Simulation summary

Task: estimate the a hybrid's calculation of manganese's light (HSE06 ΔSCF on r2SCAN+U's structure, scaled to measurement) result for NaMg(SO4)F in C2/c.
Answer: Mn²⁺ photoluminescence (PL) energy 1.963 eV

Task: estimate the r2SCAN result for a Ba2AlGe2(3 1 0) slab in C2/m.
Answer: vacuum work function 2.74 eV

Q: What does r2SCAN+rVV10 give for Rb2NaYI6 in Fm-3m?
A: The ΔEf is -1.60 eV/atom.

Task: estimate the r2SCAN result for DyCu4Ag in F-43m.
Answer: bulk elastic modulus 121 GPa

Q: What does r2SCAN give for the (10-1) surface of Mg8Hg3CdSe12 in P1?
A: The γ_surf is 0.40 J/m².

Q: What does HSE06+D3 give for In2GeSe in I-42d?
A: The magnetic moment per atom is 0.00 μ_B/atom.

Q: What does r2SCAN give for LiNiN in P4/mmm?
A: The largest atomic magnetic moment is 0.66 Bohr magnetons, the μ_0M_s is 0.00 T, the absolute value of the spin polarization at EF is 0.00 % and the energy change from FM to the most stable non-FM ordering is -12.7 meV per magnetic atom.

Task: estimate the r2SCAN result for Y2Rh3Ge in R-3m.
Answer: shear modulus of elasticity 55 GPa and modulus of elasticity in tension 147 GPa

Q: What does the study of doping limits (r2SCAN+rVV10, against HSE06's band edges) give for ordered SnSe0.5S0.5 in Pmc21?
A: The depth of the n-type pinning level below the bottom of the conduction band is 0.02 eV and the p-type doping limit above the VBM is -0.56 eV.

Q: What does r2SCAN give for a Nb4BeC2(1 3 0) slab in Cmcm (remark: on (130), with the saddle 0.73 eV below the gas)?
A: The activation barrier Ea for dissociative adsorption of NH3(g) calculated with the r2SCAN functional is 0.00 eV.

Task: estimate the HSE06 result for NdMnO3 in Pnma.
Answer: ΔEf -2.77 eV/atom

Q: What does r2SCAN give for Zr2NbC3 in P-3m1?
A: The surface energy weighted by Wulff facet area fractions is 1.568 J/m², the dominant facet family's share of the equilibrium crystal shape (ECS) area is 100 %, the equilibrium crystal shape (ECS) flatness is 1, the elongation of the equilibrium morphology is 1, the sphericity Ψ of the equilibrium particle shape is 0.81 and the energy of formation of a 5 nm nanocrystal is -0.716 eV/atom.

Q: What does r2SCAN give for neutral V_Mn in Mn3Al5 in I4/mmm (Mn-rich)?
A: The formation energy is 1.44 eV.

Q: What does PBEsol give for Nb3V in Cmcm?
A: The crystallographic density Dx is 8.34 g/cm^3, the formation energy with respect to competing phases is 68 meV atom⁻¹ and the DOS at the Fermi level is 1.51 per eV per atom.

Q: What does r2SCAN+rVV10 give for Li2SrI4 in Pnma?
A: The crystallographic density Dx is 4.41 g/cm^3, the formation energy with respect to competing phases is 22 meV atom⁻¹ and the atomization energy per atom is 3.16 eV/atom.

Q: What does r2SCAN+rVV10 give for Pd6Se in Pnma?
A: The atomic volume is 15.7 Å^3/atom.

Task: estimate the r2SCAN+rVV10 result for a Zr3BeP2(1 0 1) slab in Pnma.
Answer: vacuum work function 3.48 eV

Q: What does HSE06 with spin-orbit coupling where it matters, at 300 K give for geikielite (MgTiO3) in R-3?
A: The electron density-of-states effective mass (HSE06) is 16.43 m₀.

Q: What does r2SCAN give for SmCo2Si2 in I4/mmm?
A: The crystallographic density Dx is 7.23 g/cm^3, the formation energy with respect to competing phases is -82 meV atom⁻¹ and the DOS at the Fermi level is 0.46 per eV per atom.

Q: What does HSE06 give for LiLaW2O8 in P-1?
A: The calculated band gap is 5.06 eV.

Q: What does r2SCAN give for Co12Pt17 in I-43m?
A: The ΔEf is -0.08 eV/atom.

Task: estimate the HSE06 result for ZnGa2O4 in Imma.
Answer: calculated band gap 3.38 eV

Task: estimate the r2SCAN result for K3B5PO11(OH)2 in P2/c.
Answer: atomic volume 12.4 Å^3/atom

Task: estimate the a learned potential, on a structure that it relaxed and DFT didn't result for NbAs in I41md (partner: Ag(111)).
Answer: ML force field W_adh for the interface with Ag(111) (MLFF-optimised structure, not re-optimised by DFT) 2.87 J/m² and MLIP wetting ratio with Ag(111) (MLIP-relaxed structure, no DFT relaxation) 1.17